Calculated properties

At the DFT (r2SCAN) level, GdAuPb (F-43m) shows a largest atomic magnetic moment of 7.08 Bohr magnetons, a magnetization of 0.00 T, a magnitude of the spin polarization at the Fermi level of 0.0 % and an energy of the lowest non-ferromagnetic order relative to the ferromagnetic state of -15.5 meV per magnetic atom. At the DFT (r2SCAN) level, Ca3Sc5N7 (R3m) shows a net magnetization of 0.00 μ_B/atom. According to r2SCAN+U, MnFeNbO6 (Pna21) has a volume per atom of 11.6 Å³ per atom. According to DFT (r2SCAN), Mg2Ga (P-62c) has a volume per atom of 19.7 Å³ per atom. When Mg2Ga (P-62c) is measured, the volume is 20.15 Å³/atom (diffraction). According to rev-vdW-DF2, CsMgI3 (I4/mcm) has a volume per atom of 39.4 Å³ per atom. According to hybrid DFT (HSE06), MgPSe3 (R-3) has a calculated direct gap Eg^dir of 3.01 eV. At the r2SCAN+U level, LiIrF4 (P21212) shows a volume per atom of 11.2 Å³ per atom. At the DFT (r2SCAN) level, MgFeNi6C (F-43m) shows a volume per atom of 10.7 Å³ per atom. According to r2SCANh, rock-salt ZnO (Fm-3m) has an enthalpy of formation of -1.57 eV atom⁻¹. As measured, ZnO (wurtzite, P63mc) has a formation enthalpy of -83.2 kcal/mol. According to PBEsol+DMFT at 600 K with a fixed double counting, paramagnetic, ZrFe4P2 (P42/mnm) (double counting: fixed, kelvin: 600) has an energy gap from paramagnetic DMFT of 0.0 eV, a DFT+DMFT mass enhancement factor of 1.6, an electronic specific heat coefficient γ per formula unit from dynamical mean-field theory of 31.9 mJ/(mol K²), a maximum persistent local magnetic moment along one axis in the paramagnetic state (DMFT) of 0.4 Bohr magnetons and a largest DMFT instantaneous local moment m_inst along the spin quantisation axis of 1.78 Bohr magnetons. At the DFT (PBE) level, BaCaDy2Se4S (Cmc21) shows a volume per atom of 28.3 Å³ per atom. At the a test of r2SCAN+U's magnetic order (no splitting calculated) level, CsCoF4 (P4/mmm) shows a HSE06 mean altermagnetic band splitting of 0.000 eV. At the hybrid DFT (HSE06) level, K2AuSb (Cmcm) shows a net magnetization of 0.00 μ_B/atom. At the DFT (r2SCAN) level, Sc2CoSn6 (Cmmm) shows a volume per atom of 22.3 Å³ per atom. At the r2SCAN+rVV10 level, NbCo2Zn (Fm-3m) shows an enthalpy of formation of -0.18 eV atom⁻¹. According to hybrid DFT (HSE06), KCoF4 (Cmcm) has a calculated direct gap Eg^dir of 4.35 eV, a mass density of 3.18 g/cm3 and a signed distance to the hull of all other phases (positive above) of -41 meV atom⁻¹. According to DFT (r2SCAN), Ra2SrMoO6 (C2/m) has an enthalpy of formation of -2.82 eV atom⁻¹. According to DFT (r2SCAN), BaCaSi2O6 (P4/mmm) has a mass density of 5.47 g/cm3 and a cohesion energy of 5.94 eV atom⁻¹. At the hybrid DFT (HSE06) level, NaB2F7 (Pc) shows a calculated band gap of 10.47 eV. At the r2SCAN+rVV10 level, Ra4Ba4PbGe3 (Pm) shows a net magnetization of 0.00 μ_B/atom. According to r2SCAN+U, LaCr3O6 (C2/m) has a volume per atom of 12.7 Å³ per atom. At the DFT (r2SCAN) level, Sc3Pt4Si4 (Immm) shows a mass density of 9.60 g/cm3, a signed distance to the hull of all other phases (positive above) of 21 meV atom⁻¹, a cohesion energy of 6.01 eV atom⁻¹ and a DOS at the Fermi level of 0.32 per eV per atom. According to DFT (r2SCAN), TaOs6Ir3 (P21/m) has a mass density of 21.99 g/cm3, a signed distance to the hull of all other phases (positive above) of 51 meV atom⁻¹, a cohesion energy of 8.05 eV atom⁻¹ and a DOS at the Fermi level of 0.52 per eV per atom. According to r2SCANh, La3AcN2Te3 (Cm) has a calculated direct gap Eg^dir of 2.08 eV, a mass density of 6.50 g/cm3 and a signed distance to the hull of all other phases (positive above) of 18 meV atom⁻¹. According to r2SCAN+rVV10, Ba2OI2 (Ibam) has a mass density of 5.10 g/cm3, a signed distance to the hull of all other phases (positive above) of -40 meV atom⁻¹ and a cohesion energy of 4.55 eV atom⁻¹. At the DFT (r2SCAN) level, Zr2Mo3Fe (P63/mmc) shows a mass density of 8.34 g/cm3, a signed distance to the hull of all other phases (positive above) of 61 meV atom⁻¹, a cohesion energy of 5.58 eV atom⁻¹ and a DOS at the Fermi level of 0.66 per eV per atom. According to r2SCAN+rVV10, NiAsTe (P213) has an enthalpy of formation of -0.22 eV atom⁻¹. At the r2SCAN+U level, MnFe5O8 (C2/m) shows a mass density of 5.05 g/cm3 and a signed distance to the hull of all other phases (positive above) of 14 meV atom⁻¹. At the hybrid DFT (HSE06) level, LaThTe2Cl3 (P4/nmm) shows a calculated band gap of 0.73 eV. According to DFT (r2SCAN), Ta6SiC2 (I4/mcm) has a net magnetization of 0.00 μ_B/atom. According to DFT (r2SCAN), Ra2ThTiO6 (Fm-3m) has an enthalpy of formation of -3.42 eV atom⁻¹. According to DFT (r2SCAN), Mo3Se4S2 (Cmcm) has a reaction energy for loss of selenium as a solid of 1.13 eV atom⁻¹ and a first-step mass loss due to Se release of 47.3 %.